Computed values

| Compound | Symmetry | System | Functional | Remark | Calculated band gap [eV] | expt. |
|---|---|---|---|---|---|---|
| rhombohedral lithium samarium sulfide LiSmS$_2$ | No. 166 | - | HSE | - | 0.00 | - |
| monoclinic Mo$_4$Se$_2$TeS$_5$ | No. 8 | - | r2SCAN+SOC | - | 0.00 | - |
| monoclinic indium gallium aluminum antimonide In$_3$GaAl$_2$Sb$_6$ | No. 8 | Cm site ordering, fraction of unlike pairs = 67% | GW (G₀W₀@HSE06) | - | 1.05 | - |
| U3O8 | P-62m | - | PBEsol+SOC | doubtful | 0.00 | U3O8 (Amm2): band gap = 1.89 eV (film, UV-vis spectroscopy) |
| BeCdHgSe3 | P3m1 | -1% biaxial strain in the (0001) plane | r²SCAN | - | 0.66 | - |
| rhombohedral calcium silver chloride CaAgCl$_6$ | No. 166 | keeping the BaAgCl$_6$ lattice | HSE | - | 0.00 | - |
| trigonal Pb$_2$Mg$_2$SSe$_3$ | No. 156 | - | HSE12 | - | 1.96 | - |
| rhombohedral Sn$_2$Cd$_3$S$_3$Se$_2$ | No. 160 | - | HSE | - | 0.96 | - |